Simulation summary

Ga2SeTe2 in Cc, -0.5% biaxial strain in the (010) plane; HSE; calculated band gap: 1.99 eV [lab value: unstrained Ga2SeTe2 (defect zincblende, vacancies without long-range order, F-43m): band gap = 1.27 eV (optical transmission and reflectance)]
orthorhombic Zr2Ti2CoIrSi4 in C222; BEEF-vdW; calculated band gap: 0.00 eV
trigonal NbWSSe3 in P3m1, biaxially strained by -0.8% in the (0001) plane; r²SCAN+D3(BJ); calculated band gap: 0.00 eV
tetragonal YSi2NbO8 in I-4; DSH+SOC; calculated band gap: 5.29 eV
triclinic MnCr2Se4 in P-1; r²SCAN (remark: doubtful); calculated band gap: 0.85 eV
orthorhombic LuHfZr2 in Cmmm; BLYP; calculated band gap: 0.00 eV
orthorhombic Li3VS2Se2 in Cmm2; DD-RSH-CAM; calculated band gap: 4.38 eV
β-As2Te3 in R-3m, ε_[0001] = -1.5%, uniaxial; DFT-LDA (remark: doubtful: the gap is so narrow that the bands may be crossed or inverted); calculated band gap: 0.11 eV [lab value: unstrained As2Te3 (monoclinic, C2/m): band gap = 1.0 eV (0 K)]
tetragonal GeS2 in P4_2/nmc; HSE06+D3(BJ); calculated band gap: 2.36 eV [lab value: GeS2 (amorphous, glass): optical gap = 3.2 eV (approximate)]
trigonal SrCa2Te3 in P-3m1; DFT-LDA; calculated band gap: 1.28 eV
orthorhombic MgSc3O in Pmmm; HSE; calculated band gap: 0.00 eV
hexagonal Ba2CuAu in P6_3/mmc, ε_[1-100] = +1.5%, uniaxial; HSE; calculated band gap: 0.00 eV